compound; space group; case; observed; functional; result
orthorhombic PdSi; -; (001) biaxial strain, ε = -3%; unstrained PdSi (Pnma): volume 14.65 Å³/atom (diffraction); r2SCAN; atomic volume 14 Å3/atom
Si; Ia-3; external pressure of 6 GPa; Si (BC8, Ia-3) at ambient pressure: band gap 0.03 eV (direct); WC; calculated band gap 0.0 eV
CaAgSeBr; R-3m; -; -; HSE06+D3; atomic volume 27 Å3/atom
Cd3Sc3As3SeS2; Cm; -; -; WC; calculated band gap 1.3 eV